DFT results

GGA-PBE predicts that a neutral O vacancy defect (v_O) (site 3 of 4) in monoclinic Y₂TaNbO₈ (C2, no. 5) (24-atom cell, from the pure elements) has an energy of formation of 6.2 eV. r²SCAN gives a (110)-oriented cubic CaB₆ surface (Pm-3m, no. 221) (8.8 Å film) a work function of 5.1 eV. Experiment gives CaB6 (Pm-3m) a work function of 2.86 eV (thermionic emitter). revTPSS gives Se substituting for Te in MoReS3Te (P3m1) (1 in 4) (remark: doubtful: it includes the strain energy of another functional's geometry) a substitution energy of -0.8 eV. DFT-LDA predicts that a (11-20) film of Y₂C (about 7 Å thick, with Lu for the outermost Y) has an electronic DOS in a window of about ±0.2 eV centered on the Fermi energy of 0.855 states/eV per atom. GGA-PBE predicts that monoclinic Mg₂CdZn₃O₆ (Cm, no. 8) has an average distance from Zn to its 4 nearest neighbors of 2.011 Å. DFT-LDA gives Cd substituting for Ga (Cd_Ga) in trigonal ordered In₀.₅Ga₀.₅Se (P-3m1, no. 164) (under -1.2% of biaxial strain in the (0001) plane, 1 in 8) a calculated HOMO-LUMO energy gap ΔE_HL of 0.000 eV. PET-OMat-S (machine-learned potential) gives orthorhombic CoNiP₂ (Pmma, no. 51) an average volume per atom of 12 Å^3/atom. rigid-ion Morse (force field) gives rock-salt CaO (Fm-3m) an average volume per atom of 14 Å^3/atom. As measured, it has a volume of 13.92 Å³/atom (300 K, diffraction). GGA-PBE predicts that a (100)-oriented tetragonal LaNiSi surface (I4₁md, no. 109) (8.4 Å film) has an electronic DOS in a window of about ±0.2 eV centered on the Fermi energy of 0.848 states/eV per atom. GGA-PBE gives the (10-10) surface of hexagonal FeGe (P6/mmm) (7.2 Å film) an electronic DOS in a window of about ±0.2 eV centered on the Fermi energy of 0.865 states/eV per atom, a spin polarisation of the electronic states near the Fermi level of -22.25 % and a largest local magnetic moment (spin contribution) of 2.224 μ_B. r2SCAN+D3(BJ) predicts that monoclinic ordered W₀.₅Mo₀.₅S₂ (Cm, no. 8) has a calculated direct band gap of 1.776 eV. Measurements on W0.5Mo0.5S2 (alloy, P63/mmc) find a smallest direct gap of 1.86 eV (300 K, A exciton transition energy, exciton binding not added). GGA-PBEsol gives orthorhombic ZrNiSi₂ (Pmn2₁, no. 31) an average volume per atom of 14 Å^3/atom.